Computed values

1. Fe2LaSb2 (I4/mmm): r2SCAN net magnetization 0.00 μB per atom
2. Hf3PdAu2Al3 (I-4m2): r2SCAN E_form -0.57 eV per atom
3. zinc blende manganese(II) oxide, transition: Néel: r2SCAN linear response, mean field mean-field Néel temperature T_N from linear-response theory 470 K
4. CrF5Li (P21/c): r2SCAN+U E_form -2.82 eV per atom
5. NbOF3 (Cmcm): r2SCAN+rVV10 ρ_calc 4.30 g/cm3, energy above the convex hull of competing phases -42 meV atom⁻¹, cohesive energy 5.75 eV per atom
6. FeMn3O4 (I222): r2SCAN+U calculated band-gap energy 0.38 eV
7. Li11Sr2N5 (Cmmm): HSE06 calculated band-gap energy 1.83 eV
8. F6Na2U (P-1): r2SCAN+U (remark: the magnetic order is undecided) largest site-resolved magnetic moment 1.69 μB, saturation magnetic polarisation J_s 0.20 T, energy gain of the FM state over the most stable alternative spin configuration 0.0 meV per magnetic atom
9. CuRb2Sb (Cmcm): r2SCAN V/N 36.3 Å^3/atom
10. Li3MnP2 (I-42d): r2SCAN E_form -0.70 eV per atom
11. CaFe3O5 (Cmcm), double counting: fixed, kelvin: 600: PBEsol+DMFT at 600 K with a fixed double counting, paramagnetic largest dynamically screened local magnetic moment along a single axis in the paramagnetic phase (DMFT) 4.1 μB, maximum DMFT instantaneous local moment √⟨m_z²⟩ 4.18 μB
12. Cl4CrKNa (P21): r2SCAN+rVV10 ρ_calc 2.49 g/cm3, cohesive energy 3.46 eV per atom
13. Mg2Rh (I4/mmm): r2SCAN E_form -0.43 eV per atom
14. Cr5Ga3 (I4/mcm), double counting: fixed, kelvin: 600: PBEsol+DMFT at 600 K with a fixed double counting, paramagnetic paramagnetic DMFT band gap 0.0 eV, largest dynamically screened local magnetic moment along a single axis in the paramagnetic phase (DMFT) 3.3 μB, maximum DMFT instantaneous local moment √⟨m_z²⟩ 3.62 μB
15. CsSnP (P63mc): optB86b-vdW net magnetization 0.00 μB per atom
16. CsBaSF (P4/nmm): DD-r2SCANH with spin-orbit coupling calculated band-gap energy 4.41 eV
17. Na2WF8 (I422), no spin: r2SCAN ρ_calc 3.41 g/cm3, cohesive energy 4.48 eV per atom
18. CuNi2O3 (C2): r2SCAN+U maximum altermagnetic spin splitting 0.36 eV, mean altermagnetic spin-splitting energy ⟨ΔE⟩ 0.105 eV, energy of the lowest non-altermagnetic order relative to the lowest altermagnetic order 8.0 meV per magnetic atom
19. Al2Ba3Ga2O9 (C2): r2SCAN net magnetization 0.00 μB per atom
20. GaRu2V (Fm-3m): PBE ρ_calc 9.84 g/cm3, energy above the convex hull of competing phases -191 meV atom⁻¹, cohesive energy 5.83 eV per atom, N(E_F) 0.19 per eV per atom
21. TaV2 Laves phase (Fd-3m): r2SCAN V/N 14.9 Å^3/atom; vs observed: volume 15.29 Å³/atom (diffraction)
22. silver chromium disulfide (R-3m): r2SCAN ρ_calc 4.75 g/cm3, energy above the convex hull of competing phases -45 meV atom⁻¹, cohesive energy 3.81 eV per atom
23. Ca2Ir2Hg (Immm): r2SCAN ρ_calc 10.16 g/cm3, energy above the convex hull of competing phases 152 meV atom⁻¹, cohesive energy 4.19 eV per atom, N(E_F) 0.51 per eV per atom
24. CrF2O (C2/c): r2SCAN+U+rVV10 E_form -2.42 eV per atom